DFT results

Formula & Space group & Theory & Volume [Å³ per atom] & observed \\
\hline
BaSr3Ag4 & Pm & DFT-r2SCAN & 32.7 & - \\
tetragonal Re₂FeGe (rhenium iron germanide) & I-4m2 & DFT-r2SCAN & 13.8 & - \\
GaGeTe & R-3m & optB88-vdW & 28.8 & - \\
tetragonal Cs₂SrF₄ (cesium strontium fluoride) & I4/mmm & DFT-r2SCAN & 23.9 & - \\
Ba3Ta6Si4O26 & P-62m & DFT-r2SCAN & 14.0 & volume = 13.98 Å³/atom (diffraction) \\
triclinic In₈Mo₁₂O₄₇ (indium molybdenum oxide) & P1 & DFT-r2SCAN & 18.2 & - \\
monoclinic Y₅TiN₄ (yttrium titanium nitride) & C2/m & DFT-r2SCAN & 16.9 & - \\
orthorhombic Sc₃Bi₂Se (scandium bismuth selenide) & Fddd & r2SCAN+rVV10 & 24.5 & - \\
Cs2MnS2 & Ibam & DFT-r2SCAN & 32.9 & volume = 33.54 Å³/atom (diffraction) \\
monoclinic intermetallic Mn₈FeNi₉Al₁₈ & C2/m & DFT-r2SCAN & 12.7 & - \\
orthorhombic Ag₃PSe₄ & Pmn2₁ & DFT-HSE06 & 25.3 & - \\
Re3Ni7 & C2/m & revTPSS & 11.6 & - \\